DFT results

[PET-OMAD-S (machine-learned potential)] zinc-blende GaBi (space group F-43m): volume = 31.6 Å³ per atom
[MACE-MPA-0 (machine-learned potential)] HfZrTi₂N₄ (space group Pmmm), -0.8% (010) biaxial strain: volume = 10.8 Å³ per atom
[GFN1-xTB (tight binding)] InAl2P3 (space group Pmm2), +1% uniaxial strain along [010]: volume = 23.1 Å³ per atom
[DFT-PBEsol] CdHgS₂ (space group P3m1): volume = 25.1 Å³ per atom
[PBE+D3(BJ)] WMoSe₃Te (space group P3m1), -2.4% (0001) biaxial strain: volume = 20.1 Å³ per atom
[SevenNet-0 (machine-learned potential)] C14 TiMn₂: volume = 12.7 Å³ per atom [experiment: volume = 13.27 Å³/atom (diffraction)]
[MACE-MPA-0 (machine-learned potential)] AuAg₈In₂Sb (space group Amm2), -0.8% (001) biaxial strain: volume = 19.5 Å³ per atom
[PET-MAD-S 1.6 (machine-learned potential)] NaAlSi (space group P4/nmm): volume = 20.6 Å³ per atom [experiment: volume = 21.03 Å³/atom (diffraction)]
[PET-OMat-S (machine-learned potential)] PbAs₂Sb₂O₉ (space group I4/mmm), P = 10 GPa: volume = 12.0 Å³ per atom
[GFN1-xTB (tight binding)] Pb₄SSe₃ (space group I4/mmm): volume = 25.3 Å³ per atom
[DFT-PBE] hexagonal ZnSe, -0.75% (0001) biaxial strain: volume = 24.0 Å³ per atom [experiment: unstrained ZnSe (P63mc): volume = 22.39 Å³/atom (diffraction)]
[MACE-MPA-0 (machine-learned potential)] CuAlZr₂O₆ (space group Pmm2), P = 5 GPa: volume = 12.7 Å³ per atom
[DFT (r2SCAN)] Ca₃In (space group Fm-3m), -0.75% (111) biaxial strain: volume = 32.1 Å³ per atom
[PET-OMAD-S (machine-learned potential)] HfSiO₄ (space group R-3m): volume = 9.2 Å³ per atom [experiment: HfSiO4 (I41/amd): volume = 10.73 Å³/atom (diffraction)]
[DFT (LDA)] SnF₄ (space group I4/mmm): volume = 12.2 Å³ per atom [experiment: volume = 13.01 Å³/atom (diffraction)]
[rev-vdW-DF2] CuGe₂Sn₃O₆ (space group P4mm): volume = 16.1 Å³ per atom
[MACE-MPA-0 (machine-learned potential)] Ti₄Si₃Ge (space group P2/m), P = 10 GPa: volume = 13.8 Å³ per atom
[rigid-ion Morse (force field)] SnGeO₄ (space group I4₁md), -1.5% (001) biaxial strain: volume = 10.5 Å³ per atom
[DFT-PBEsol] Rb₂CuCl₄ (space group Cmce), +2% (001) biaxial strain: volume = 28.1 Å³ per atom [experiment: unstrained Rb2CuCl4 (Cmce): volume = 28.70 Å³/atom (diffraction)]
[PET-OMAD-S+D3(BJ) (machine-learned potential)] InSbSe3 (space group R3m): volume = 24.1 Å³ per atom
[DFT-PBE] Zn2SeTe (space group R3m): volume = 26.8 Å³ per atom
[DFT-PBE] InGaAlN₃ (space group P2₁): volume = 12.7 Å³ per atom
[CHGNet 0.3.0 (machine-learned potential)] VTaSe₄ (space group Cmmm): volume = 22.9 Å³ per atom
[DFT-PBE] WMo₃N₄ (space group P-6m2): volume = 10.1 Å³ per atom